When copper sulfide (CuS2) (Pnnm, #58) is calculated with DFT (PBE), the volume is 17 A^3/atom. Measurements on CuS2 (P21) find a volume of 15.50 Å³/atom (293 K, diffraction).